Calculated properties

PBEsol predicts that cobalt monoxide [R3m, rhombohedral] ((0001)-plane biaxial strain: -3%) has an atomic volume of 10.3 Å³/atom. Measurements on unstrained CoO (Fm-3m) find a volume of 9.68 Å³/atom (diffraction). SevenNet-l3i5 (machine-learned potential) gives ScAlO3 [R3c] an atomic volume of 10.0 Å³/atom. In the lab, ScAlO3 (Pnma) shows a volume of 9.30 Å³/atom (283 K, diffraction). PBE+U predicts that LiTbMn6O8 [R3, rhombohedral] has an atomic volume of 12.3 Å³/atom. CHGNet 0.3.0 (machine-learned potential) predicts that anatase HfO2 [I41/amd] has an atomic volume of 14.2 Å³/atom. Experimentally, HfO2 (P21/c) has a volume of 11.53 Å³/atom (diffraction). PET-OMat-S (machine-learned potential) gives AlGaAs2 [P-4m2] an atomic volume of 23.7 Å³/atom. PBEsol gives TlBPAs [R3m, rhombohedral] an atomic volume of 19.7 Å³/atom. PET-OMat-S (machine-learned potential) gives Co2Ni3Cu2 [Cm] (+0.8% uniaxial strain along [001]) an atomic volume of 11.1 Å³/atom. SevenNet-0 (machine-learned potential) predicts that Hf3ZrS8 [P-4m2, tetragonal] has an atomic volume of 20.5 Å³/atom. PBEsol predicts that tetragonal PTO [P4mm, tetragonal] has an atomic volume of 12.6 Å³/atom. In experiments on it, the volume is 12.68 Å³/atom (298 K, diffraction). PET-OMat-S+D3(BJ) (machine-learned potential) gives Sn2HfS6 [P-3m1] an atomic volume of 22.3 Å³/atom. PBEsol+SOC predicts that TlBi [Pm-3m, cubic] has an atomic volume of 30.1 Å³/atom. PBEsol gives Al4HfZrC5 [R3m, rhombohedral] ((0001)-plane biaxial strain: +2.4%) an atomic volume of 12.2 Å³/atom. r2SCAN predicts that ZnO [F-43m] (+1.5% biaxial strain in the (111) plane) has an atomic volume of 12.0 Å³/atom. In the lab, unstrained ZnO (P63mc) shows a volume of 11.80 Å³/atom (diffraction). vdW-DF-cx predicts that TaNb4CrN6 [P3m1, trigonal] (uniaxial [11-20] strain of -0.8%) has an atomic volume of 10.3 Å³/atom. PET-OMat-S (machine-learned potential) predicts that wurtzite zinc sulphide ((0001)-plane biaxial strain: -2%) has an atomic volume of 19.7 Å³/atom. In the lab, unstrained ZnS (P63mc) shows a volume of 19.81 Å³/atom (diffraction). PBE gives RuNiSi4 [R-3m, rhombohedral] an atomic volume of 14.3 Å³/atom. SCAN predicts that ferroelectric LiNbO3 [R3c] has an atomic volume of 10.7 Å³/atom. Experiment gives it a volume of 10.62 Å³/atom (293 K, diffraction). PET-MAD-S 1.6 (machine-learned potential) gives rock-salt LaAs [Fm-3m] (-0.5% biaxial strain in the (110) plane) an atomic volume of 28.9 Å³/atom. Experiment gives unstrained LaAs (Fm-3m) a volume of 28.72 Å³/atom (diffraction). PBEsol gives HfZr2TiS8 [R3m, rhombohedral] an atomic volume of 17.8 Å³/atom. PET-OMAD-S (machine-learned potential) predicts that Mo3Al [Immm, orthorhombic] has an atomic volume of 15.1 Å³/atom. LDA gives β-germanium monotelluride an atomic volume of 25.2 Å³/atom. Measurements on GeTe (Fm-3m) find a volume of 27.27 Å³/atom (diffraction). PBE predicts that ErCr6In6 [Cmmm, orthorhombic] has an atomic volume of 19.6 Å³/atom. PBE predicts that RuRh [P-3m1, trigonal] has an atomic volume of 13.9 Å³/atom. PBE+D3(BJ) predicts that AuBiSe2 [P3m1, trigonal] has an atomic volume of 28.8 Å³/atom.